Computed values

When ilmenite-type CdO$_3$Sn is calculated with LDA, the calculated E$_g$ is 1.0 eV. In experiments on it, the band gap is 3.07 eV (ilmenite).
When Cd2HgSTe2 (space group P3m1) is calculated with HSE06, the calculated E$_g$ is 0.4 eV.
When AlPS$_3$Se (space group P1) ((001)-plane biaxial strain: +0.8%) is calculated with WC, the calculated E$_g$ is 1.9 eV.
When Co$_3$Fe$_2$Mn (space group P4/mmm) is calculated with HSE06, the calculated E$_g$ is 0.0 eV.
When ClFO$_6$S$_2$Sc$_2$ (space group Pm) is calculated with HSE06, the calculated E$_g$ is 5.3 eV.
We ran HSE12s+SOC on Hf2TaVC4 (space group Cmmm) and found that its calculated E$_g$ is 0.0 eV.
We ran N12-SX on AlBP$_2$ (space group R3m) (under 6 GPa pressure) and found that its calculated E$_g$ is 1.1 eV.
We ran r²SCAN on Al$_2$As$_4$BGa (space group P3m1) (keeping the GaAl$_2$BP$_4$ lattice) and found that its calculated E$_g$ is 0.6 eV.
When O$_4$TaY (space group Cmc2$_1$) is calculated with r²SCAN+rVV10, the calculated E$_g$ is 4.1 eV. Experimentally, O4TaY (phase not stated) has an optical gap of 5.1 eV (absorbance spectrum).
We ran HSE06 on GaNaRh (space group P4/nmm) and found that its calculated E$_g$ is 0.0 eV.
When RhTi$_3$ (space group Fm$\bar{3}$m) is calculated with HSE06 (remark: not the ground state), the calculated E$_g$ is 0.0 eV.
When MoNScSn (space group P6$_3$mc) is calculated with MS2, the calculated E$_g$ is 0.0 eV.
We ran r²SCAN on InMgPdSn (space group P3m1) and found that its calculated E$_g$ is 0.0 eV.
When Mg2AgInSe4 (space group I-42m) (+1.5% biaxial strain in the (100) plane, other dimensions held) is calculated with HSE06, the calculated E$_g$ is 2.1 eV.
When ordered Mg$_2$In$_{0.5}$Ga$_{0.5}$BiN$_4$ (space group Pm) is calculated with DD-RSH-CAM, the calculated E$_g$ is 1.7 eV.
When Hf$_3$N$_4$ (space group Fd$\bar{3}$m) is calculated with HSE06, the calculated E$_g$ is 1.9 eV. As measured, Hf3N4 (I-43d) has a band gap of 1.8 eV (at an unstated temperature, by x-ray absorption and emission).
We ran HSE06 on ordered In$_{0.25}$Ga$_{0.25}$Al$_{0.5}$Sb (space group P$\bar{4}$m2) (under 2 GPa pressure) and found that its calculated E$_g$ is 1.2 eV.
We ran SCAN+rVV10 on GeTe (space group Cmc21) (on the lattice of SiTe) and found that its calculated E$_g$ is 0.0 eV. In the lab, unstrained GeTe (amorphous) shows an optical gap of 0.7 eV (298 K, Tauc extrapolation, optical absorption).
We ran BEEF-vdW on CaLaPt (space group Cmcm) and found that its calculated E$_g$ is 0.0 eV.
We ran MGGAC on anatase TiO2 (space group I41/amd) and found that its calculated E$_g$ is 2.8 eV. As measured, it has a band gap of 3.2 eV (anatase, bulk value).
When Br$_6$RbScZn (space group P312) is calculated with HSE06, the calculated E$_g$ is 4.2 eV.
When CaCuN (space group P42/mmc) is calculated with HSE06, the calculated E$_g$ is 1.4 eV.
When GaNb$_5$ (space group P2/m) is calculated with r²SCAN, the calculated E$_g$ is 0.0 eV.
We ran PBEsol+DMFT on Li$_3$NaS$_4$Ti (space group P$\bar{4}$3m) and found that its calculated E$_g$ is 2.8 eV.